Simulation summary

DFT (LDA) run on Ruddlesden–Popper Li2SrNb2O7 (#139), [001] axis strained by +1.5%, remaining dimensions unchanged finished: hole effective mass m_h* harmonically averaged over directions = 1.711 m₀
revTPSS run on Rh finished: incompressibility = 299 GPa [experimental value: bulk modulus 270.4 GPa (measurement temperature between 1 and 300 K)]
GFN1-xTB (tight binding) run on Co1 Ni1 Si4 (#166), uniaxial strain ε = -1.5% along [0001] finished: E_strain = 1.267 meV atom⁻¹, σ_uniaxial (tensile > 0) = -2.006 GPa
PET-OMat-S (machine-learned potential) run on N2 Pr1 (#225), 6 GPa finished: volume = 16 A^3/atom
DFT-HSE06 run on wurtzite InAs (P63mc) finished: computed direct band gap = 0.476 eV [experimental value: InAs (wurtzite, P63mc): band gap 0.44 eV (nanostructure, 300 K, polarized photocurrent spectroscopy)]
PBE+D2 run on ordered Si0.625Ge0.375 (#215), 1 GPa (remark: without LO-TO splitting) finished: highest phonon wavenumber at q = 0 (without LO–TO splitting) = 485 cm^-1
PET-MAD-S 1.6 (machine-learned potential) run on TiO2-II (Pbcn) (remark: without LO-TO splitting) finished: highest phonon wavenumber at q = 0 (without LO–TO splitting) = 798 cm^-1 [experimental value: TiO2 (rutile, P42/mnm): highest zone-centre phonon 826 cm⁻¹ (Raman)]
DFT-PBEsol run on S3 Se1 Sn1 Ta1, 2D form, ε_biax = +2% in plane finished: D(E) averaged from about 0.2 eV below to about 0.2 eV above E_F = 0.350 states/eV per atom, E_strain = 6.561 meV atom⁻¹, mean normal membrane stress (tension positive) = 1.327 N/m
DFT-HSE06 run on Ge2 Sc2 Te5 (#164), under biaxial strain of -1.6% in the (0001) plane finished: computed direct band gap = 1.059 eV
r2SCAN+D3(BJ) run on S1 Se3 Sn1 Ti1 (#156), fixed SnGeSSe3 cell (remark: doubtful: the gap is so narrow that the bands may be crossed or inverted) finished: computed electronic band gap = 0.1 eV
vdW-DF2 run on Cu6 Pb1 Sb1 (#123) (remark: doubtful: it includes the strain energy of another functional's geometry) finished: formation energy = 0.4 eV atom⁻¹
GW (G0W0@PBE) run on HfO2 (P-3m1) finished: computed direct band gap = 6.613 eV [experimental value: HfO2 (monoclinic, P21/c): smallest direct gap 5.61 eV (powder, 300 K, diffuse reflectance)]
DFT-PBE run on ordered WGe0.5Si0.5O4 (#156), fixed Hf2GeSiO8 cell (remark: doubtful) finished: D(E) averaged from about 0.4 eV below to about 0.4 eV above E_F = 0.323 states/eV per atom
PET-OMat-S (machine-learned potential) run on W2Mo (Fmmm), +1.5% uniaxial strain along [100] finished: E_strain = 4.159 meV atom⁻¹, σ_uniaxial (tensile > 0) = 5.501 GPa
PET-OMat-S+D3(BJ) (machine-learned potential) run on ordered In0.5Ga0.375Al0.125N (#6) (remark: without LO-TO splitting) finished: highest phonon wavenumber at q = 0 (without LO–TO splitting) = 736 cm^-1
PBEsol+D3(BJ) run on orthorhombic BaH2 finished: computed direct band gap = 3.232 eV